First-principles data

Co3Mg2LiO8 (R3m) | GGA-PBEsol | heat of formation -1.72 eV atom⁻¹
AlGaO3 (R3), +3% biaxial strain parallel to (0001) | HSE06@PBE | computed min. direct gap 5.089 eV [experiment: AlGaO3 (alloy, R-3c): band gap = 6.45 eV (film, XPS energy-loss onset)]
TiMoCSn (Pmm2) | GGA-PBEsol | V/N 17.3 Å3/atom
GaScAl2O6 (Pmma), Pmma order with 67% unlike pairs | MACE-MPA-0 (machine-learned potential) | V/N 9.7 Å3/atom
ZrHfSe2Te2 (P2/m), using the HfPtSe2Te2 cell parameters | r²SCAN+rVV10 | N(E) within ~0.2 eV of E_F 0.165 states/eV per atom
ZnSnMg6Se8 (C2/m), ε_biax = -3% in the (001) plane, all other strains zero | GGA-PBE (remark: doubtful: the gap is so narrow that the bands may be inverted) | average electron effective mass 0.28 m_0
HfSi2N4 (Pm) | GGA-PBEsol | density 5.721 g/cm^3 | nearest-neighbor distance averaged over all atoms 1.788 Å | cell parameter a 7.748 Å | b-axis lattice constant 3.060 Å | c lattice constant 7.807 Å | conventional-cell β 114.3 degrees
SnTiSr2O6 (I4/m), [001] axis strained uniaxially by +1% | PET-OMAD-S (machine-learned potential) | E(ε) − E(0) 0.908 meV atom⁻¹ | axial stress under uniaxial loading (tensile positive) 2.309 GPa